Compound; Space group; Case; Functional; Remark; Result; observed
ZrNb7N8; C2/m; -; DFT-LDA; doubtful: it includes the strain energy of another functional's geometry; formation energy from the elements -1.73 eV/atom; -
InGaAl2Sb4; Cm; -; GGA-PBEsol; -; atomic volume 30.4 Å3/atom; -
rock-salt RbCl; Fm-3m; -; r2SCAN+rVV10; -; bulk modulus K 19 GPa; bulk modulus 15.6 GPa (rocksalt, 293 K)
Sc2Zr2Al3; P6/mmm; -; GGA-PBEsol; -; density of states within about 0.2 eV of the Fermi energy 0.818 states/eV per atom; -
TaNi3GeSi3; Pm; -; revPBE; -; calculated band gap Eg 0.00 eV; -
SbAlNP; R3m; on the lattice of GaAlNP; GGA-PBEsol; -; "density of states within about 0.2 eV of the Fermi energy 0.292 states/eV per atom; ⟨vF⟩ 6.066 10⁵ m/s"; -
NaMgP; P4/nmm; -; GGA-PBEsol; -; calculated minimum direct energy gap 1.622 eV; -
PdCdSi; Fmmm; -; GGA-PBEsol; -; density of states within about 0.2 eV of the Fermi energy 0.336 states/eV per atom; -
Pd2AuAg; Fm-3m; -; DFT-LDA; -; "arithmetic mean of the Voigt and Reuss shear moduli 34.19 GPa; E_Hill 96.74 GPa; elastic stiffness coefficient c11 191.4 GPa; elastic stiffness coefficient c12 188.2 GPa; elastic stiffness coefficient c44 106.4 GPa; ν_VRH 0.415"; -
ordered RuGe0.5Si0.5; Pmn2_1; -; MS2; doubtful: it includes the strain energy of another functional's geometry; formation energy from the elements -0.37 eV/atom; -
W2MoS5Se; Cm; -1% uniaxial strain along [010]; PBE+D3(BJ); doubtful; me* 0.54 m0; -
GaAl3S4; I-42m; at 5 GPa; rev-vdW-DF2; -; calculated band gap Eg 0.00 eV; -
GeBiSb3Te7; P3m1; -1.2% biaxial strain in the (0001) plane; rev-vdW-DF2; -; "strain energy per atom 1.959 meV per atom; mean biaxial stress (tension positive) -0.838 GPa"; -
Sc3Ga2AlN6; Cm; +1.6% biaxial strain in the (100) plane; r2SCAN meta-GGA; -; me* 0.32 m0; -
ordered Mg0.75Zn0.25O; Pmm2; -1.5% biaxial strain in the (010) plane; GGA-PBEsol; -; static dielectric constant κ 9.9; -
Na5FeF8; R-3m; -; r2SCAN meta-GGA; -; net magnetic moment μ 0.36 μB per atom; -
HfPtSe4; P2/m; -; PBE+D3(BJ); -; "unit cell dimension a 5.878 Å; lattice parameter b 3.743 Å; lattice constant c 6.112 Å; density 8.521 g/cm3; average nearest-neighbor distance 2.575 Å; cell angle beta (conventional cell) 92.19 deg"; -
GaN; P-6m2; -; rev-vdW-DF2; -; "density 5.123 g/cm3; average nearest-neighbor distance 1.859 Å; unit cell dimension a 3.221 Å; lattice constant c 6.043 Å; average nearest-neighbor distance at the 3-coordinate Ga site 1.859 Å"; GaN (wurtzite, P63mc): density 6.09 g/cm³ (300 K)
Ni3InN; Pm-3m; -; GGA-PBEsol; doubtful; density 9.087 g/cm3; -
MgCdPb2O4; P4mm; -; DFT-LDA; -; me* 0.35 m0; -
HfTaN2; P-6m2; on the lattice of HfMoN2; WC; -; calculated band gap Eg 0.00 eV; -
LaYTe6; Amm2; +1.6% biaxial strain in the (001) plane; optB88-vdW; -; calculated band gap Eg 0.00 eV; -
HfTaTi2Si4; Pmm2; -; MACE-MPA-0 (machine-learned potential); -; lowest zone-center optical phonon frequency (negative if imaginary) 44.54 1/cm; -
ZrTiV2N4; P2/m; -; MACE-MPA-0 (machine-learned potential); -; atomic volume 9.7 Å3/atom; -
CoAl3; P-6m2; -; GGA-PBE; -; "density of states within about 0.2 eV of the Fermi energy 0.595 states/eV per atom; ⟨vF⟩ 3.971 10⁵ m/s; degree of spin polarisation around EF -12.18 %; maximum atom-resolved spin moment 0.452 μB"; -
ordered Hf0.75Zr0.25Se2; C2/m; -; PET-OMat-S+D3(BJ) (machine-learned potential); -; atomic volume 24.3 Å3/atom; -
InGa6Sb7; R3m; -; GGA-PBE; -; "unit cell dimension a 4.441 Å; lattice constant c 76.07 Å; density 5.313 g/cm3; average nearest-neighbor distance 2.700 Å; shortest Ga–X distance (X in the first shell) 2.685 Å; distance from gallium to the furthest atom in its first coordination sphere 2.709 Å"; -
CaSnCl4; P4/nmm; at 4 GPa; DFT-LDA; -; calculated band gap Eg 2.46 eV; -
ordered Ge1.5Si1.5N4; C2; -2% biaxial strain in the (100) plane; GGA-PBE; -; me* 0.43 m0; -
ZrC; P6_3/mmc; started as NiAs type; PET-OMat-S (machine-learned potential); -; formation energy from the elements -0.37 eV/atom; ZrC (Fm-3m): formation enthalpy -207.1 kJ/mol, or -1.073 eV/atom (298 K)
In2SSe2; P-3m1; -2% biaxial strain in the (0001) plane; HSE06 hybrid DFT; -; calculated band gap Eg 0.55 eV; -
Nb2PtNiSi2; P2_1/m; -; GGA-PBEsol; -; "density 9.743 g/cm3; average nearest-neighbor distance 2.411 Å; unit cell dimension a 6.300 Å; lattice parameter b 3.738 Å; lattice constant c 7.179 Å; cell angle beta (conventional cell) 91.75 deg"; -